Task: estimate the r2SCAN, of the electrons alone, at long wavelengths result for cubic RhSbTe (space group P2<sub>1</sub>3).
Answer: real part of the refractive index 4.830 and n<sub>max</sub> − n<sub>min</sub> 0.000

Task: estimate the r2SCAN meta-GGA result for monoclinic Lu<sub>2</sub>AgAuO<sub>4</sub> (space group P2/m).
Answer: electron density-of-states effective mass 0.72 m_e, electron effective mass in the lightest direction 0.35 m_e, maximum directional electron effective mass 1.33 m_e, energy separation to the next conduction band at the CBM 1.11 eV, DOS effective mass m<sub>d</sub>* for holes 3.06 m_e and hole effective mass in the lightest direction 0.75 m_e

Experiment gives TaSiAs (P4/nmm) a resistivity of 154 μΩ cm (nanostructure, 255 nm, 300 K, four-terminal resistance).
Q: What does DFT (PBEsol) give for tetragonal TaSiAs (space group P4/nmm)?
A: The ρ(300 K) is 38 μΩ-cm.

Task: estimate the HSE06 hybrid DFT result for orthorhombic ZnAl<sub>2</sub>As<sub>4</sub> (space group Pna2<sub>1</sub>).
Answer: computed E<sub>g</sub> 1.9 eV

Q: What does r2SCAN, from the Fermi surface give for tetragonal BaAg<sub>2</sub>CuTe<sub>3</sub> (space group P4/nmm)?
A: The ⟨ħω_p⟩ is 3.60 eV.

Q: What does the Bethe-Salpeter equation (on r2SCAN's bands) give for orthorhombic LiBeB<sub>2</sub>N<sub>3</sub> (space group Cmcm)?
A: The BSE-calculated electron–hole binding energy of the lowest-lying spin-singlet exciton is 0.700 eV, the first bright exciton energy above S<sub>1</sub> is 0.000 meV, the energy spacing from the lowest singlet exciton (S<sub>1</sub>) to the first nondark one is 0.000 meV, the total oscillator strength of the first bright excitonic transition is 4.75 per nm³, the f<sub>osc</sub> (first bright exciton, optimal polarization) is 14.2 per nm³ and the singlet–triplet energy gap ΔE<sub>ST</sub> is 119.5 meV.

Q: What does r2SCAN meta-GGA give for orthorhombic SnWO<sub>4</sub>?
A: The r2SCAN electronic dielectric constant is 6.40.

Task: estimate the r2SCAN meta-GGA result for YAcSe2 (space group R3m).
Answer: net magnetic moment μ 0.0 μ_B/atom

Q: What does DFT (PBEsol) give for cubic ScMo<sub>7</sub> (space group Im-3m)?
A: The density is 9.55 g/cc and the DOS at E<sub>F</sub> is 0.64 per eV per atom.

Task: estimate the PBEsol, harmonic result for rhombohedral Li<sub>2</sub>PbTeO<sub>6</sub> (space group R3) (element: Te).
Answer: PBEsol frequency of the lowest zone-center optical mode (imaginary given as negative) 143 1/cm, highest zone-centre vibrational frequency in PBEsol neglecting LO–TO splitting 690 1/cm, minimum phonon wavenumber over wave vectors that double the unit cell (DFT-PBEsol, negative when imaginary) 75 1/cm, PBEsol minimum phonon frequency ω<sub>min</sub> (negative if imaginary, otherwise set to 0) 0 1/cm, ω<sub>max</sub> (PBEsol phonons) 716 1/cm and average phonon frequency (PBEsol) 357 1/cm

Task: estimate the r2SCAN meta-GGA result for cubic Ba<sub>2</sub>TiSnO<sub>6</sub> (space group Fm-3m).
Answer: r2SCAN electronic dielectric constant 4.87

In the lab, NaAsS2 (P21/c) shows a density of 2.86 g/cm³ (monoclinic, directly measured density).
Q: What does r2SCAN+rVV10 give for monoclinic NaAsS<sub>2</sub> (space group P2<sub>1</sub>/c)?
A: The density is 2.94 g/cc, the signed distance to the hull of all other phases (positive above) is 6 meV atom⁻¹ and the E<sub>coh</sub> is 3.30 eV per atom.